DFT results

Compound; Symmetry; Case; Functional; Remark; Formation energy per atom [eV per atom]; experiment
tetragonal MgAg₃; I4/mmm, no. 139; -; PBEsol; -; -0.18; -
tetragonal ordered Hf₀.₅Zr₀.₅N; P4/mmm, no. 123; -; PBE; -; -1.74; -
Cs3RbAs4O8; Pm; -; r2SCAN; -; -1.66; -
TiSnSe4; P21/m; sheet, 1 layer; PBE+D3(BJ); -; -0.60; -
monoclinic In₈Ga₂PNAs₈; C2, no. 5; -; MACE-MPA-0+D3(BJ) (machine-learned potential); -; -0.14; -
tetragonal CuO; P4₂/mmc, no. 131; -; r2SCAN; doubtful: it includes the strain energy of another functional's geometry; -0.71; CuO (C2/c): formation enthalpy -156.06 kJ/mol (298 K)
InZnSiN3; Cc; -; PBE; doubtful: it includes the strain energy of another functional's geometry; -0.41; -
monoclinic TiNb₂Al₈; C2/m, no. 12; -; PBE; -; -0.34; -
monoclinic ordered SbGaSe₂Te₀.₅S₀.₅; Pm, no. 6; -; PBE+D3(BJ); -; -0.33; -
WMoSe4; Pmma; -; optB88-vdW; doubtful: it includes the strain energy of another functional's geometry; -0.54; -
monoclinic Ca₂Ti₂MnO₈; C2/m, no. 12; -; PBEsol; -; -2.91; -
Sn3GeSi4C8; R3m; -; PET-OMat-S (machine-learned potential); -; 0.33; -
trigonal In₃AsSb₂; P3m1, no. 156; -; PET-MAD-S 1.6 (machine-learned potential); -; -0.26; -
rhombohedral YAlO₃; R3̄c, no. 167; -; WC; doubtful: it includes the strain energy of another functional's geometry; -3.50; YAlO3 (perovskite, Pnma): formation enthalpy -1813.4 kJ/mol (298 K)
orthorhombic ordered Pb₂Hf₀.₅Zr₀.₅SnO₆; Amm2, no. 38; -; MACE-MPA-0+D3(BJ) (machine-learned potential); -; -2.17; -
tetragonal HfCoNiSi₂; I4̄m2, no. 119; -; PBEsol; -; -0.81; -
orthorhombic Ti₄VCN₄; Immm, no. 71; -; PET-MAD-S 1.6 (machine-learned potential); -; -1.68; -
GaP; -; -; PBE+D3(BJ); -; -0.39; formation enthalpy -102.5 kJ/mol (zincblende, 300 K)
monoclinic ordered TiCl₁.₅Br₁.₅; Cm, no. 8; -; PBE+D3(BJ); -; -1.56; -
hexagonal GeC; P6̄m2, no. 187; two-dimensional (2D) nanosheet, layer number N = 1; rev-vdW-DF2; -; 0.92; -
orthorhombic CrI₂; -; -; LDA; doubtful; -0.56; formation enthalpy -159 kJ/mol (orthorhombic)
chalcopyrite CuAlS₂; I4̄2d, no. 122; -; r2SCAN; -; -0.99; -
MoPt2-type VPt₂; -; -; r2SCAN; doubtful: it includes the strain energy of another functional's geometry; -0.60; formation enthalpy -111.6 kJ/mol (direct synthesis calorimetry at 1473 K)
monoclinic Tl₃AsSeS₂; Cm, no. 8; -; PBEsol; -; -0.28; -